Computed values

Within GGA-PBE, tetragonal Na2LaSbO (P4/mmm, no. 123) is found to have a V/N of 22.4 Å³ per atom. orthorhombic magnesium selenate (Cmcm, no. 63) was studied in HSE, where its V/N equals 12.3 Å³ per atom. Within G0W0 from r²SCAN, triclinic Rb2Li2SnO4 (P-1, no. 2) is found to have a calculated direct–fundamental quasiparticle gap difference (G₀W₀, electron–hole interaction neglected) of 0.01 eV. Within r²SCAN, hexagonal CaHgZn (P6_3/mmc, no. 194) is found to have a mass per unit volume of 7.34 g cm⁻³, an E_compound − E_competing phases of 15 meV atom⁻¹, a cohesive energy per atom of 1.78 eV/atom and a N(E_F) of 0.48 per eV per atom. Within r²SCAN, hexagonal CsNb3S6 (P6_3/mcm, no. 193) is found to have a maximum on-site magnetic moment of 0.13 μ_B, a spontaneous magnetization of 0.03 T and a Fermi-level spin polarization magnitude of 32 %. orthorhombic Cs4CoO2I2 (Immm, no. 71) was studied in r²SCAN+rVV10, where its heat of formation equals -1.47 eV/atom. Heusler Co2FeSn (Fm-3m, no. 225) was studied in GGA-PBE, where its V/N equals 13.5 Å³ per atom. zircon-type europium phosphate was studied in r²SCAN+rVV10, where its V/N equals 12.5 Å³ per atom. When EuPO4 (P21/c) is measured, the volume is 11.57 Å³/atom (diffraction). Hf4OsCu3 (Im-3m) was studied in GGA-PBE, where its mass per unit volume equals 13.25 g cm⁻³, its E_compound − E_competing phases equals 38 meV atom⁻¹, its cohesive energy per atom equals 5.84 eV/atom and its N(E_F) equals 0.85 per eV per atom. Ca(OH)Cl (P63mc) was studied in r²SCAN, where its mass per unit volume equals 2.42 g cm⁻³, its E_compound − E_competing phases equals -62 meV atom⁻¹ and its cohesive energy per atom equals 4.49 eV/atom. Within r²SCAN+rVV10, triclinic Cu5Ti2I13 (P1, no. 1) is found to have a mass per unit volume of 5.43 g cm⁻³, an E_compound − E_competing phases of 39 meV atom⁻¹ and a cohesive energy per atom of 2.95 eV/atom. Within GGA-PBE, tetragonal Zr8Fe3Sb (P422, no. 89) is found to have a mass per unit volume of 7.05 g cm⁻³, an E_compound − E_competing phases of 70 meV atom⁻¹, a cohesive energy per atom of 5.81 eV/atom and a N(E_F) of 1.12 per eV per atom. CePt2B (P6222) was studied in GGA-PBE, where its magnetic moment equals 0.21 μ_B/atom. Within PET-MAD corrected by r²SCAN+rVV10, monoclinic Mg2ScCl7 (C2/m, no. 12) is found to have a ΔH_fus per unit mass of 313 kJ/kg. cubic Li2Gd (Fd-3m, no. 227) was studied in GGA-PBE, where its V/N equals 24.2 Å³ per atom. Within r²SCAN, rhombohedral Rb3LaI6 (R3, no. 146) is found to have a heat of formation of -1.74 eV/atom.